## V2AlC MAX phase, substitutional sulfur on the carbon site (S(C)), on 1 of 8 sublattice sites
TM results
remark: doubtful: it includes the strain energy of another functional's geometry
energy of substitution: 1.58 eV

## Y4BiTe3(1 0 0) slab (I4/mmm), 6.1-Å-thick slab
HSE06 results
remark: doubtful
D(E) averaged from about 0.2 eV below to about 0.2 eV above E_F: 0.477 states/eV per atom

## LaNiO3 (R-3c), substitutional vanadium on the nickel site, 25% V doping
r2SCAN-L results
remark: doubtful: the average over energy may be far from the value at the Fermi level itself, and can even change the other way
D(E) averaged from about 0.4 eV below to about 0.4 eV above E_F: 0.327 states/eV per atom
spin polarization near the Fermi level: 32.72 %

## GaAl5As5Sb (P3m1)
PBEsol results
calculated E_gap (HOMO-LUMO): 0.160 eV

## Ti2RhNiSb2(11-20) slab (R3m), 10.5-Å-thick slab
PBEsol results
surface energy per unit area: 1.40 J m⁻²

## InGaAs2(1 0 0) slab (P-4m2), 10.4-Å-thick slab
PBEsol results
ionization energy: 4.81 eV

## Zr2Ni3CuGa2 (P3m1), Pb substituting for Ga (next to 3 Cu and 3 Ni), 1 in 8
vdW-DF3-opt2 results
D(E) averaged from about 0.4 eV below to about 0.4 eV above E_F: 0.600 states/eV per atom

## Mo3VTe8 (P-6m2), neutral tellurium vacancy (Vac(Te)) (site 3 of 4), supercell size: 36 atoms, reference: pure elements
rVV10 results
ΔE_f: 1.91 eV

## TiW2NbO8(0 1 0) slab (Cmmm), 10.3-Å-thick slab
PBEsol results
vacuum work function: 4.92 eV

## SrPtGa(11-20) slab (P-6m2), 4.3-Å-thick slab
r²SCAN results
average nearest-neighbor distance: 2.673 Å
distance between the top and bottom atomic planes of the slab: 3.180 Å
shortest interatomic contact: 2.452 Å

## NiAs-type aluminum arsenide (P6₃/mmc), Bi replacing Al, 1 in every 18 substituted
OFR2 results
remark: doubtful
D(E) averaged from about 0.4 eV below to about 0.4 eV above E_F: 0.220 states/eV per atom

## Ti6CSb (R-3)
r²SCAN results
D(E) averaged from about 0.4 eV below to about 0.4 eV above E_F: 0.723 states/eV per atom

## Nb4MnRuIr6 (C2/m)
PET-OMat-S (machine-learned potential) results
B_0: 246 GPa

## RbSnInCl6 (P312), (11-20) surface, 10.6 Å film
HISS results
calculated bandgap energy: 4.62 eV

## open-framework Si (Si24), substitutional tellurium (TeSi) (site 2 of 3), on 1 of 36 sublattice sites
TPSSh results
remark: doubtful
calculated largest gap near E_F: 0.513 eV
calculated E_gap (HOMO-LUMO): 0.000 eV
total spin moment m_s of the cell: 0.000 μB
experiment: undoped Si (Cmcm): band gap = 1.29 eV (powder, optical absorption edge)

## HfNiGe2(1 0 0) slab (Pmn21), 5.8-Å-thick slab
LDA results
remark: doubtful: it includes the strain energy of another functional's geometry
surface energy per unit area: 1.63 J m⁻²

## NbMoN(11-20) slab (P3m1), 6.2-Å-thick slab
r²SCAN results
vacuum work function: 3.59 eV

## Fe2AgAl3 (P4/mmm)
PBEsol+DMFT results
highest long-lived on-site d-electron moment in the paramagnetic (PM) phase: 0.415 μB
maximum equal-time d-shell moment: 1.669 μB
quasi-particle mass in units of the bare band mass: 1.526

## ScAl4N5 (Cm)
revM11 results
calculated largest gap near E_F: 9.536 eV
calculated E_gap (HOMO-LUMO): 9.536 eV
experiment: Al0.8Sc0.2N (alloy, P63mc): band gap = 5.0 eV (film, absorption edge from spectroscopic ellipsometry)

## hcp Ag (P63/mmc), substitutional copper (CuAg), on 1 of 36 sublattice sites
PBEsol results
D(E) averaged from about 0.4 eV below to about 0.4 eV above E_F: 0.292 states/eV per atom

## Zr5Zn (P4/mmm), (110) surface, 4.5 Å film
r²SCAN results
vacuum work function: 4.01 eV

## IrPdNi2Si2 (P4mm)
HSE12 results
mean atomic volume: 12.1 A^3/atom

## Cu6Ru6Nb3Ir (P3m1)
r²SCAN results
density: 10.95 g/cm3
average nearest-neighbor distance: 2.562 Å
a: 5.479 Å
lattice constant c: 8.507 Å
avg. distance from Ir to its 12 NNs: 2.710 Å
avg. distance from Nb to its 12 NNs: 2.713 Å

## NbAu2Zn3 (P4/mmm)
MACE-MPA-0 (machine-learned potential) results
enthalpy of formation: -0.16 eV per atom

## Ag2AsSe3 (Imm2), (010) surface, 12.0 Å film
HSE06 results
remark: doubtful: it includes the strain energy of another functional's geometry
surface energy per unit area: 0.17 J m⁻²

## Ge4SeTe3 (Pm), substitutional antimony on the selenium site (SbSe), on 1 of 4 sublattice sites
HSE06 results
calculated largest gap near E_F: 0.445 eV
calculated E_gap (HOMO-LUMO): 0.000 eV

## BaSrAg2Au2Sn2Se8 (P2)
mBJ results
calculated bandgap energy: 0.97 eV

## InAl3Ga2Te3Se3 (Cm)
HSE06+D3(BJ) results
calculated bandgap energy: 1.98 eV

## Co3CuAl4 (P4/mmm), neutral aluminum vacancy (VAl) (13-fold site), supercell size: 32 atoms, reference: pure elements
PBEsol results
ΔE_f: 2.54 eV

## MnFe2Ge (F-43m)
PBEsol results
lowest ω_opt(Γ) (< 0 if imaginary): 221.8 cm⁻¹

## Co2Pt (I41/amd)
PBEsol results
a: 3.647 Å
lattice constant c: 21.92 Å
density: 14.26 g/cm3
average nearest-neighbor distance: 2.534 Å
shortest interatomic contact: 2.530 Å

## MgScPtCu (F-43m), Ga substituting for Pt, 1 in 8
r2SCAN+rVV10 results
remark: doubtful
energy of substitution: 1.08 eV